formula, symmetry, system, theory, volume [Å³ per atom], measured
AlB2-type VB₂, "P6/mmm, no. 191", -, PBEsol, 7.7, "volume 7.93 Å³/atom (295 K, diffraction)"
ordered Sn₀.₅Ge₀.₂₅Si₀.₂₅, "P-4m2, no. 115", +2.4% biaxial strain in the (001) plane, r2SCAN, 28.7, -
ordered BeSe₀.₅S₀.₅, "P-4m2, no. 115", 1 + 1 superlattice, PET-OMAD-S (machine-learned potential), 15.5, -
MgZn2S2Te, P3m1, -, PBE, 24.2, -